First-principles data

WMoS4 in P-6m2 by rVV10 -> atomic volume 18.6 Å³ per atom
CsPbBr3 in I4/mcm by PBE0@PBE -> computed band-gap energy 2.74 eV
TiTaAl4 in Amm2 by PW91 -> atomic volume 16.4 Å³ per atom
hafnium zirconium titanium oxide (HfZrTi2O8) in C2/m, no. 12, -1% biaxial strain in the (100) plane by DFT-r2SCAN -> atomic volume 11.4 Å³ per atom
Ta3VO10 in Pm, +1% uniaxial strain along [100] by PET-OMat-S (machine-learned potential) -> strain energy 0.851 meV per atom, stress along the uniaxial loading direction (positive for tension) 1.911 GPa
HfTi3O8 in C2/m by optB88-vdW -> hole effective mass (harmonic mean over directions) 2.435 mₑ
zirconium sulfide (ZrS2), nanosheet, +0.75% uniaxial strain along a shortest lattice vector by DFT-PBE -> IP 6.45 eV
chalcopyrite InAgTe2 by DFT-HSE06 -> computed min. direct gap 0.847 eV [experiment: smallest direct gap = 1.12 eV (300 K, absorption)]
NiTiGe2Si2 in C2, no. 5, at 20 GPa by DFT-PBE -> DOS within ~0.2 eV of E_F 0.536 states/eV per atom
Co3Fe in Pm-3m by DFT-PBEsol -> magnetic moment per atom 1.89 Bohr magnetons per atom
InGaPSb in P3m1, +0.8% biaxial strain in the (0001) plane by DFT-PBE -> atomic volume 28.7 Å³ per atom
Heusler Co2MnSi in Fm-3m, no. 225, at 5 GPa by DFT-PBE -> DOS within ~0.2 eV of E_F 0.309 states/eV per atom, avg. Fermi velocity v_F 5.067 10⁵ m/s, spin polarisation in the vicinity of the Fermi level 99.76 %, highest spin magnetic moment among all atomic sites 2.880 μB [experiment: Co2MnSi (Heusler, Fm-3m) at ambient pressure: ordered moment = 3.57 μB (for Mn)]
lanthanum scandium oxide (La3ScO6) in R3, no. 146, +0.8% biaxial strain in the (0001) plane by DFT-PBEsol -> atomic volume 17.3 Å³ per atom
HfTaN2 in P-6m2 by DFT-PBE -> ΔH_f -1.38 eV/atom
rutile WO2 in P42/mnm by WC -> DOS within ~0.2 eV of E_F 0.276 states/eV per atom
Li3PS4 in I-42m, at 2.5 GPa by DFT-PBE -> hole effective mass (harmonic mean over directions) 1.304 mₑ
ordered Cd0.2Hg0.8Te in I-4m2, no. 119 by DFT-PBE -> ΔH_f -0.22 eV/atom
CuBaSF in P4/nmm, no. 129 by DFT (LDA) -> computed band-gap energy 1.44 eV [experiment: band gap = 3.2 eV (optical measurement)]
EuSrVO4 in I4mm by PET-OMat-S (machine-learned potential) -> G_H 53.25 GPa, VRH Young's modulus 140.5 GPa, elastic tensor component C11 168.7 GPa, elastic tensor component C12 105.1 GPa, elastic tensor component C13 102.9 GPa, elastic tensor component C33 211.7 GPa
HfCaO2F2 in R3m, no. 160, -1.6% uniaxial strain along [11-20] by PET-OMAD-S (machine-learned potential) -> atomic volume 12.0 Å³ per atom
Pd3YN2I2 in Cc, no. 9 by DFT-PBEsol -> DOS within ~0.4 eV of E_F 0.381 states/eV per atom
hexagonal BN, +2.4% biaxial strain in the (0001) plane, other dimensions held by HSE06@PBE -> computed band-gap energy 4.58 eV [experiment: unstrained BN (hexagonal, P63/mmc): band gap = 6.4 eV (approximate)]
titanium tin selenide (TiSnSe4) in Imma, no. 74 by DFT-r2SCAN -> atomic volume 25.3 Å³ per atom
Sn2Pb2SeSTe2 in Pm, no. 6, -0.5% biaxial strain in the (001) plane by PET-OMAD-S (machine-learned potential) -> atomic volume 28.9 Å³ per atom